First-principles data

Crystal & Space group & Case & experimental value & Functional & Calculated min. direct gap [eV] \\
\hline
SnZnSeTe & R3m & (11-20) surface, 6.1 Å film & - & PBE & 0.890 \\
Si3H & - & sheet & - & PBE0@PBE & 3.156 \\
perovskite BaZrS₃ & - & - & band gap = 1.81 eV (distorted perovskite, ceramic, 300 K, photoluminescence) & vdW-DF-cx & 0.940 \\
CdI2-type PtO₂ & - & - & - & vdW-DF-C09 & 1.859 \\
ordered Hf₀.₅Zr₀.₅O₂(001) slab & P2₁ & slab thickness = 5.2 Å & - & PBEsol & 2.346 \\
BiTaO₄(110) slab & I4₁/amd & slab thickness = 5.3 Å & bulk BiTaO4 (P-1): band gap = 3.06 eV (powder, UV-vis diffuse reflectance) & PBE & 3.108 \\
TiSiO₄(100) slab & Cmmm & slab thickness = 12.6 Å & - & HSE06 & 2.872 \\
α-CuInSe₂ & - & - & band gap = 1.02 eV (chalcopyrite, 300 K) & HSE06 & 0.765 \\
ordered W₀.₅Mo₀.₅SSe & Cm & atomically thin sheet, 2 monolayers & W0.5Mo0.5SSe (alloy, P63/mmc): optical gap = 1.74 eV (nanostructure, UV-Vis absorbance) & TPSS & 1.450 \\
4H-SnS₂ & P6₃mc & atomically thin sheet, layer number N = 1 & bulk SnS2 (CdI2 type, P-3m1): smallest direct gap = 2.88 eV (single crystal, forbidden direct transitions, optical absorption) & HSE06 & 2.746 \\
1T-SnSe₂ & P3̄m1 & atomically thin sheet, 4 monolayers & bulk SnSe2 (CdI2 type, P-3m1): smallest direct gap = 1.97 eV (single crystal, 77 K, allowed direct transitions, optical absorption edge) & LDA & 0.732 \\
Zn2SiO4 & Pbam & (010) surface, 14.0 Å film & bulk Zn2SiO4 (willemite, R-3): band gap = 5.4 eV & r2SCAN & 2.597 \\